With r2SCAN, we obtain for Zr7Ta3N5 (P4mm) an average volume per atom of 15 A^3/atom.

Calculations on In3AlH2Te4 (P2/m) with HSE06 yield a computed min. direct gap of 2.31 eV.

With r2SCAN, we obtain for MgVO3 (R-3) a maximum on-site magnetic moment of 0.73 Bohr magnetons and a magnetization of 0.00 T.

Calculations on uranic oxide (UO3) (Pmmm) with r2SCAN yield a ρ_calc of 6.48 g/cm^3, a signed distance to the hull of all other phases (positive above) of 23 meV per atom and a cohesive energy per atom of 6.69 eV/atom. In the lab, UO3 (phase not stated) shows a density of 8.34 g/cm³.

With HSE06, we obtain for BaLa2O4 (Fd-3m) an average volume per atom of 20 A^3/atom.

Calculations on Sr3Ga2F8 (I4/mmm) with r2SCAN+rVV10 yield a ρ_calc of 4.37 g/cm^3 and a cohesive energy per atom of 4.92 eV/atom.

With PBE, we obtain for FeCuSb (P4/nmm) a maximum on-site magnetic moment of 2.43 Bohr magnetons, a magnetization of 0.56 T, a Fermi-level spin polarization magnitude of 8 % and an energy of the lowest non-ferromagnetic order relative to the ferromagnetic state of 29 meV per magnetic atom. When FeCuSb (P4/nmm) is measured, the ordered moment is 1.5 μB (for Fe, neutron powder diffraction) and the saturation moment per atom is 0.5667 μB (polycrystal, 2 K, SQUID magnetometry).

Calculations on CsSiBO4 (Pna2_1) with r2SCAN0 yield a magnetization M of 0.0 μ_B/atom.